Q: What does revPBE give for CdAl (Fd-3m) (remark: doubtful)?
A: The electronic density of states near the Fermi level (within about 0.2 eV) is 0.375 states/eV per atom.

Q: What does DFT-PBE give for ordered SnSe₀.₇₅S₀.₂₅ (Pm3̄m, #221)?
A: The G_Hill is 28.74 GPa, the VRH-averaged elastic modulus E is 72.68 GPa, the elastic constant C11 is 124.4 GPa, the elastic constant C12 is 14.89 GPa, the elastic constant C44 is 18.10 GPa and the polycrystalline Poisson's ratio ν (Hill average) is 0.264.

Q: What does DFT (LDA) give for SiS₂ (P2₁/c, #14) (remark: doubtful: it includes the strain energy of another functional's geometry)?
A: The heat of formation is -0.75 eV/atom.
In experiments on SiS2 (Ibam), the formation enthalpy is -250.6 kJ/mol (298 K).

Q: What does DFT-PBEsol give for B-Ta₂O₅ (under biaxial strain of +2.25% in the (010) plane)?
A: The hole effective mass m_h* harmonically averaged over directions is 2.474 mₑ, the strain energy is 9.241 meV per atom and the half-trace of the in-plane stress tensor (compression negative) is 5.912 GPa.

Q: What does DFT-PBE give for Ti₂CN (P3m1, #156) (-1.2% [0001] uniaxial strain)?
A: The unit-cell edge length a is 3.044 Å, the lattice constant c is 14.70 Å, the mass density is 5.139 g/cm^3, the mean nearest-neighbour distance is 2.129 Å, the shortest Ti–neighbor distance in the first coordination shell is 2.115 Å and the d_max from Ti to its first coordination shell is 2.170 Å.

Task: estimate the DFT-PBE result for Hf3S5Se (P3m1).
Answer: computed lowest direct band-gap energy E_dir 1.391 eV
As measured, Hf3S5Se (alloy, P-3m1) has a band gap of 1.73 eV (300 K, optical absorption edge).

Q: What does DFT-PBEsol give for Ni₅Co₃Ge₂Si₂ (P3m1, #156) (in the unit cell of Pt₃Ni₅Ge₂Si₂)?
A: The computed band gap is 0.00 eV.

Task: estimate the DFT-PBE result for CoNiSi₄ (R3̄m, #166).
Answer: electronic density of states near the Fermi level (within about 0.2 eV) 0.192 states/eV per atom

Task: estimate the MACE-MPA-0 (machine-learned potential) result for Al₂ZnP₂I₂ (C2, #5) ((001)-plane biaxial strain: +2%, cell clamped out of plane).
Answer: strain energy 4.716 meV per atom and half-trace of the in-plane stress tensor (compression negative) 1.223 GPa

Q: What does PET-MAD-S 1.6 (machine-learned potential) give for Pd₂SrAsGe (I4mm, #107)?
A: The mean atomic volume is 19.9 A^3/atom.

Q: What does SevenNet-0 (machine-learned potential) give for Co₈Nb₂TaTi (P3m1, #156)?
A: The heat of formation is -0.24 eV/atom.

Q: What does DFT (LDA) give for GaScY₂N₄ (R3̄m, #166)?
A: The elastic constant C13 is 107.8 GPa, the elastic constant C33 is 380.7 GPa and the elastic constant C44 is 91.28 GPa.